{"formula": "rhombohedral lutetium yttrium nitride (LuYN2)", "sg": "R-3m, no. 166", "xc": "r²SCAN", "formation energy [eV per atom]": -2.00}
{"formula": "Li3Hf2Zr2Ni4In3Pb", "sg": "Cm", "case": "temperature: 300, bands: hse06, carriers: electrons, doping: 19", "xc": "phonons at Γ and the response to a field (r2SCAN)", "static permittivity, as AMSET was given it": 30.2, "polar phonon's effective energy [meV]": 28}
{"formula": "trigonal As6GaLiSi5", "sg": "P31m, no. 157", "xc": "HSE", "calculated least direct gap [eV]": 1.75}
{"formula": "tetragonal GeMg2Pd2Te", "sg": "P-4m2, no. 115", "xc": "r2SCAN+rVV10", "density [g/cm³]": 6.51, "energy above competing phases [meV/atom]": 178, "cohesive energy [eV/atom]": 3.75, "states at Fermi level [per eV per atom]": 0.33}
{"formula": "orthorhombic CaKNaS4Si", "sg": "I212121, no. 24", "xc": "r²SCAN", "lattice thermal conductivity along a at 300 K by the Boltzmann equation in r2SCAN [W/(m K)]": 1.35, "lattice thermal conductivity along b at 300 K by the Boltzmann equation in r2SCAN [W/(m K)]": 1.61, "lattice thermal conductivity along c at 300 K by the Boltzmann equation in r2SCAN [W/(m K)]": 1.50, "free path beyond which half of the heat is carried at 300 K by the Boltzmann equation in r2SCAN [nm]": 13.1, "mean lattice thermal conductivity with one isotope of each element at 300 K by the Boltzmann equation in r2SCAN [W/(m K)]": 1.51, "share of the heat-carrying phonons' scattering that is by four-phonon collisions at 300 K by the Boltzmann equation in r2SCAN [%]": 8.6}
{"formula": "monoclinic Cs4Ga2Hg3In2Te12Zn", "sg": "C2/c, no. 15", "xc": "r²SCAN", "formation energy [eV per atom]": -0.71}
{"formula": "trigonal copper beryllium cobalt oxide (CuBe4CoO6)", "sg": "P-3m1, no. 164", "case": "temperature: 300", "xc": "Boltzmann equation in the hybrid HSE06", "mean lattice thermal conductivity at 300 K by the Boltzmann equation in HSE06 [W/(m K)]": 128.18, "lattice thermal conductivity in its worst direction at 300 K by the Boltzmann equation in HSE06 [W/(m K)]": 45.20, "ratio of the best direction's lattice thermal conductivity to the worst's at 300 K by the Boltzmann equation in HSE06": 3.75, "mean width of the phonons, as a share of their frequency, at 300 K by the Boltzmann equation in HSE06 [%]": 0.29, "share of the lattice thermal conductivity that is tunnelling between modes at 300 K by the Boltzmann equation in HSE06 [%]": 0.38}
{"formula": "tetragonal B15H2La3", "sg": "I4/mmm, no. 139", "xc": "r2SCAN, for the best-conducting or the mean polarisation", "energy of the lowest plasmon for the best-conducting or the mean polarisation [eV]": 1.81}
{"formula": "DyFeB4", "sg": "P4/mmm", "xc": "r2SCAN+DMFT at 600 K with a fixed double counting, paramagnetic, from the conductivity under 0.5 eV", "plasma energy of the conductivity under 0.5 eV by DMFT [eV]": 3.26}
{"formula": "monoclinic Ag2F7NO", "sg": "C2, no. 5", "xc": "r2SCAN+rVV10", "formation energy [eV per atom]": -0.99}
{"formula": "triclinic CaHf2HgO12Sr2TiZr", "sg": "P1, no. 1", "xc": "r²SCAN", "density [g/cm³]": 7.11, "energy above competing phases [meV/atom]": 53, "cohesive energy [eV/atom]": 6.41}
{"formula": "MnO2", "sg": "Pa-3", "xc": "r2SCAN+U", "largest atomic moment [μB]": 2.63, "magnetisation [T]": 0.00, "lead of parallel spins over the best other order [meV per magnetic atom]": -26, "experiment": "MnO2 (rutile, P42/mnm): ordered moment = 2.34 μB (for Mn, neutron scattering)"}
{"formula": "tetragonal F2O5Sc4", "sg": "I4cm, no. 108", "case": "(112)-oriented surface", "xc": "r²SCAN", "remark": "perhaps lowered by a distortion", "surface energy [J/m²]": 1.30}
{"formula": "monoclinic B2CsHfO9RbW", "sg": "P21, no. 4", "xc": "r²SCAN", "static dielectric constant": 8.0}
{"formula": "triclinic barium zirconium nitride (Ba4ZrN4)", "sg": "P-1, no. 2", "xc": "r²SCAN", "calculated band gap [eV]": 1.30}
{"formula": "rhombohedral As3Ga3Si", "sg": "R3, no. 146", "xc": "r²SCAN", "electronic permittivity by r2SCAN": 11.97}
{"formula": "Nb4SiC3", "sg": "P63/mmc", "case": "(20-21) surface", "xc": "r²SCAN", "surface energy [J/m²]": 2.21}
{"formula": "monoclinic GaO4Sb", "sg": "P21/c, no. 14", "case": "temperature: 300", "xc": "r²SCAN", "lattice thermal conductivity in its best direction at 300 K by the Boltzmann equation in r2SCAN [W/(m K)]": 25.97, "mean lattice thermal conductivity with one isotope of each element at 300 K by the Boltzmann equation in r2SCAN [W/(m K)]": 20.14, "share of the heat-carrying phonons' scattering that is by four-phonon collisions at 300 K by the Boltzmann equation in r2SCAN [%]": 4.6, "free path beyond which half of the heat is carried at 300 K by the Boltzmann equation in r2SCAN [nm]": 45.3, "lattice thermal conductivity along a at 300 K by the Boltzmann equation in r2SCAN [W/(m K)]": 18.64, "lattice thermal conductivity along b at 300 K by the Boltzmann equation in r2SCAN [W/(m K)]": 16.66}
{"formula": "orthorhombic magnesium aluminum oxide (Mg5Al6O14)", "sg": "Pmma, no. 51", "xc": "HSE", "calculated least direct gap [eV]": 5.97}
{"formula": "tetragonal magnesium mercury arsenide (Mg2HgAs2)", "sg": "I41/acd, no. 142", "xc": "HSE", "calculated band gap [eV]": 0.74}
{"formula": "La8Ti2Nb2W12O51", "sg": "P-3", "xc": "r²SCAN", "formation energy [eV per atom]": -2.84}
{"formula": "orthorhombic CdGeIn2N4", "sg": "Pmn21, no. 31", "case": "temperature: 300", "xc": "Boltzmann equation in r2SCAN", "mean lattice thermal conductivity in r2SCAN at 300 K [W/(m K)]": 29.2, "lattice thermal conductivity in its worst direction at 300 K by the Boltzmann equation in r2SCAN [W/(m K)]": 26.36, "ratio of the best direction's lattice thermal conductivity to the worst's at 300 K by the Boltzmann equation in r2SCAN": 1.16, "mean width of the phonons, as a share of their frequency, at 300 K by the Boltzmann equation in r2SCAN [%]": 0.53, "share of the lattice thermal conductivity that is tunnelling between modes at 300 K by the Boltzmann equation in r2SCAN [%]": 0.43}
{"formula": "trigonal titanium germanide (Ti9Ge7)", "sg": "P312, no. 149", "xc": "GGA-PBEsol", "calculated band gap [eV]": 0.00}
{"formula": "rhombohedral Hf3N16Sc8Ti4Zn", "sg": "R3m, no. 160", "case": "(10-14)-oriented surface", "xc": "r²SCAN", "surface energy [J/m²]": 1.40}